SCAN gives yellow-phase cesium tin iodide in Pnma a unit-cell parameter a of 10.532 Å, a length of lattice vector b of 4.758 Å and a c lattice constant of 17.911 Å. When CsSnI3 (Pnma) is measured, a = 10.35, b = 4.763, c = 17.684 Å (300 K, diffraction, on the paper's own axes).
revPBE+D3 gives cerussite (lead carbonate) (remark: D3 may have made this false) a unit-cell parameter a of 6.244 Å, a length of lattice vector b of 5.293 Å and a c lattice constant of 8.684 Å. Measurements on PbCO3 (Pnma) find a = 6.141, b = 5.179, c = 8.492 Å (diffraction, on the paper's own axes).
r2SCAN gives Ba₂B₆O₁₃H₄ in P2₁ a unit-cell parameter a of 6.837 Å, a length of lattice vector b of 8.721 Å, a c lattice constant of 8.474 Å and a lattice angle β of 100.68 deg.
revTPSS gives PtSe₂ (platinum diselenide) in P-3m1 a unit-cell parameter a of 3.733 Å and a c lattice constant of 5.313 Å. Experimentally, it has a = 3.724, c = 5.062 Å (trigonal, C6).
LAK gives ZrBa₂S₄ in I4/mmm a unit-cell parameter a of 5.022 Å and a c lattice constant of 15.969 Å. As measured, ZrBa2S4 (I4/mmm) has a = 4.854, c = 15.911 Å (single crystal, 100 K, single-crystal X-ray diffraction).
r2SCAN+rVV10 gives Pb₃Y₅ in P6₃/mcm a unit-cell parameter a of 8.999 Å and a c lattice constant of 6.621 Å.
r2SCAN+D4 gives Au₂Nb in P6/mmm a unit-cell parameter a of 4.649 Å and a c lattice constant of 2.736 Å. When it is measured, a = 4.61, c = 2.72 Å (diffraction).
PBEsol gives filled skutterudite Ru₄EuSb₁₂ a unit-cell parameter a of 9.270 Å. Measurements on it find a = 9.282 Å (filled skutterudite).
LAK gives CsCl-type AuY a unit-cell parameter a of 3.644 Å. As measured, AuY (Pm-3m) has a = 3.559 Å (CsCl type, 298 K).
vdW-DF3-opt2 gives Li2MoO4 in R-3 a unit-cell parameter a of 14.334 Å and a c lattice constant of 9.567 Å. Experiment gives it a = 14.318, c = 9.576 Å (150 K, diffraction).
LDA predicts that Co₂Sr₂O₅ in Ima2 has a unit-cell parameter a of 15.386 Å, a length of lattice vector b of 5.326 Å and a c lattice constant of 5.288 Å. In the lab, Co2Sr2O5 (Ima2) shows a = 5.47, b = 5.574, c = 15.745 Å (brownmillerite, on the paper's own axes).
PBE0 gives orthorhombic LaScO3 in Pnma a unit-cell parameter a of 5.790 Å, a length of lattice vector b of 8.085 Å and a c lattice constant of 5.661 Å. In experiments on it, a = 5.791, b = 8.095, c = 5.68 Å (diffraction, on the paper's own axes).